post-perovskite MgGeO3 (Cmcm), +0.5% equibiaxial strain in (001) / LAK / calculated E_gap: 3.55 eV; vs experiment: unstrained MgGeO3 (Pbca): optical gap 5.68 eV (polycrystal, 295 K, diffuse reflectance)
ScAlO3 (P2_1/m) / DFT-LDA / calculated minimum direct band gap: 5.083 eV
Pb4CdS5 (I4) / HSE / calculated E_gap: 1.50 eV
CaLaInSn (Amm2) / HSE / formation energy from the elements: -0.73 eV per atom
Cu2Ni2TeO6 (C2/m) / HSE / calculated E_gap: 0.00 eV
Na2TlInBr4 (Imma) / r²SCAN (remark: doubtful: it includes the strain energy of another functional's geometry) / energy difference ΔE with respect to the P2/m arrangement having 46% dissimilar-atom pairs: 3.221 meV per atom
MoCr3Al2C2 (P3m1), +1% equibiaxial strain in (10-10), other strain components zero / r²SCAN / electronic DOS in a window of about ±0.2 eV centered on the Fermi energy: 0.706 states/eV per atom / strain energy per atom: 3.587 meV per atom / average in-plane stress (tensile positive): 4.786 GPa
InGa3N3Sb (Cm) / DFT-LDA / electronic DOS in a window of about ±0.2 eV centered on the Fermi energy: 0.486 states/eV per atom